DFT results

compound; space group; system; functional; remark; ΔHf [eV/atom]; measured
MgAgPt3Si; R3m; -; r2SCAN+D3(BJ); -; -0.62; -
CuAu6In2; C2/m; -; DFT (r2SCAN); -; -0.11; -
Co2RhAl4; R-3m; -; PET-OMat-S (machine-learned potential); -; -0.61; -
LiAg2SbCl6; R3; -; WC; -; -1.04; -
ZrTa3; Fm-3m; -; RPA@r2SCAN; doubtful: it includes the strain energy of another functional's geometry; 0.12; -
Ag4SiCSe6; Pm; -; DFT-PBEsol; -; 0.13; -
C6H10Cl4N4Pt; P-1; -; r2SCAN+rVV10; -; -0.27; -
MnCu2Ga; Fm-3m; I4/mmm before relaxation; DFT-PBEsol; -; -0.03; -
BaSb4O6; P4/mmm; -; hybrid DFT (HSE06); doubtful: it includes the strain energy of another functional's geometry; -1.22; -
Sc2AgGa2; P4/mbm; -; DFT-PBEsol; -; -0.57; -
MnCoNi4; Pmmm; -; MACE-MPA-0 (machine-learned potential); -; -0.01; -
Pb4SnSe3Te2; R-3m; -; hybrid DFT (HSE06); -; -0.50; -
CdIn2GeP4; I-42m; -; MACE-MPA-0 (machine-learned potential); -; -0.16; -
Ti6Sn2As; P-62m; -; DFT (r2SCAN); -; -0.58; -
Mn5FeAu2N2; I4/mmm; -; DFT-PBEsol; -; -0.23; -
MoReIrGe; F-43m; -; OFR2; -; 0.28; -
InAl3N3P; Cm; -; hybrid DFT (HSE06); -; -0.66; -
Bi2SO6; Cmce; -; PBEsol+D3(BJ); doubtful: it includes the strain energy of another functional's geometry; -1.08; -
Ag2SnGeSi2P6; P1; P1 order with 50% unlike pairs; hybrid DFT (HSE06); doubtful: it includes the strain energy of another functional's geometry; -0.07; -
MgSn3S4; R-3m; -; LAK; doubtful: it includes the strain energy of another functional's geometry; -0.60; -
NiPt2Cu3; Pmmm; -; rMS-RPBEl; doubtful: it includes the strain energy of another functional's geometry; -0.10; -
In6AsS4; Cmcm; -; DFT (r2SCAN); doubtful: it relaxed to a cell whose proportions differ from the given one's by over 8%; -0.46; -
Cs2BaCd2Se4; C2/m; -; DFT-PBEsol; -; -1.17; -
Pb2Hg2SSe3; Cm; -; DFT-PBEsol; -; -0.32; -
SrPbH6; R-3; -; RPA@r2SCAN; -; 0.23; -
Ca2MnCl6; R-3; -; rev-vdW-DF2; -; -2.10; -
C10H7N3; P-1; -; r2SCAN+rVV10; -; -0.01; -
NaAc2FeS6; Fm-3m; -; optB88-vdW; doubtful: it includes the strain energy of another functional's geometry; -1.40; -
Mg3HfRh8; P3m1; -; AM05; -; -0.36; -
PtAl2; I4/mmm; -; RPA@r2SCAN; -; -0.73; PtAl2 (Fm-3m): formation enthalpy = -252 kJ/mol (quoted from the de Boer and Pretorius compilations)
Pb2Mg3S4Se; R3m; -; DFT-PBEsol; -; -0.92; -
CdZr2Mo; P4/mmm; -; TM; -; -0.11; -